Simulation summary

tetragonal Fr₂LuAgI₅Br in I4mm | r2SCAN meta-GGA | mass density: 5.670 g/cm³ | mean NN distance: 3.171 Å | a-axis lattice constant: 8.494 Å | cell parameter along the c axis: 11.72 Å | average distance between Br and its 2 nearest neighbours: 2.851 Å | average distance between I and its 2 nearest neighbours: 3.005 Å
rhombohedral PtZnF₆ in R-3 | r2SCAN meta-GGA | mass density: 6.324 g/cm³ | mean NN distance: 1.955 Å | a-axis lattice constant: 4.970 Å | cell parameter along the c axis: 13.79 Å | mean Zn-site bond distance (CN = 6): 2.016 Å; vs measured: density 6.31 g/cm³ (LiSbF6 type, powder), a = 4.98, c = 13.82 Å (diffraction)
Cr3MnSn2 in P4mm | r2SCAN meta-GGA | mass density: 8.859 g/cm³ | mean NN distance: 2.547 Å | a-axis lattice constant: 3.062 Å | cell parameter along the c axis: 8.965 Å | mean Sn-site bond distance (CN = 14): 2.835 Å
monoclinic ordered Ga₀.₅Al₀.₅N in Cm | r2SCAN meta-GGA | mass density: 4.755 g/cm³ | mean NN distance: 1.902 Å | a-axis lattice constant: 11.54 Å | unit-cell parameter b: 3.145 Å | cell parameter along the c axis: 5.441 Å | β (conventional cell): 118.1 degrees
LaY5Mo2O12 in P1 | r2SCAN meta-GGA | mass density: 5.543 g/cm³ | mean NN distance: 2.172 Å | a-axis lattice constant: 6.597 Å | unit-cell parameter b: 6.602 Å | cell parameter along the c axis: 6.675 Å | average distance between Y and its 6 nearest neighbours: 2.286 Å
orthorhombic Zr₂AuCu in Pmm2 | r2SCAN meta-GGA | mass density: 9.904 g/cm³ | mean NN distance: 2.830 Å | a-axis lattice constant: 3.224 Å | unit-cell parameter b: 4.630 Å | cell parameter along the c axis: 4.976 Å | mean Cu-site bond distance (CN = 12): 2.973 Å
tetragonal Au₃Al₂ in I4/mmm | r2SCAN meta-GGA | mass density: 13.01 g/cm³ | mean NN distance: 2.721 Å | a-axis lattice constant: 3.430 Å | cell parameter along the c axis: 14.00 Å | mean Au-site bond distance (CN = 14): 2.982 Å
orthorhombic molybdenum difluoride dioxide (MoO₂F₂) in Pmc2₁ | r²SCAN+rVV10 | mass density: 2.810 g/cm³ | mean NN distance: 1.766 Å | a-axis lattice constant: 6.381 Å | unit-cell parameter b: 3.944 Å | cell parameter along the c axis: 7.792 Å | mean Mo-site bond distance (CN = 4): 1.779 Å; vs measured: MoO2F2 (phase not stated): density 3.494 g/cm³ (298 K)
TaNiCo2Cu2 in Imm2 | r2SCAN meta-GGA | mass density: 11.13 g/cm³ | mean NN distance: 2.439 Å | a-axis lattice constant: 4.592 Å | unit-cell parameter b: 4.703 Å | cell parameter along the c axis: 6.696 Å | average distance between Cu and its 6 nearest neighbours: 2.348 Å
triclinic sodium disulfide (NaS) in P-1 | r2SCAN meta-GGA | mass density: 1.881 g/cm³ | mean NN distance: 2.463 Å | a-axis lattice constant: 4.521 Å | unit-cell parameter b: 4.921 Å | cell parameter along the c axis: 5.427 Å | average S-site bond length (first coordination sphere): 2.142 Å; vs measured: NaS (α, Na2O2 type, P-62m): density 2.01 g/cm³
monoclinic lanthanum(III) selenide (La₂Se₃) in C2/m | r2SCAN meta-GGA | mass density: 4.897 g/cm³ | mean NN distance: 2.990 Å | a-axis lattice constant: 7.606 Å | unit-cell parameter b: 13.14 Å | cell parameter along the c axis: 7.412 Å | β (conventional cell): 109.5 degrees; vs measured: La2Se3 (cubic, I-43d): density 6.15 g/cm³
V3Si2Ge4 in C2 | r2SCAN meta-GGA | mass density: 6.696 g/cm³ | mean NN distance: 2.533 Å | a-axis lattice constant: 4.696 Å | unit-cell parameter b: 8.137 Å | cell parameter along the c axis: 6.484 Å | β (conventional cell): 90.01 degrees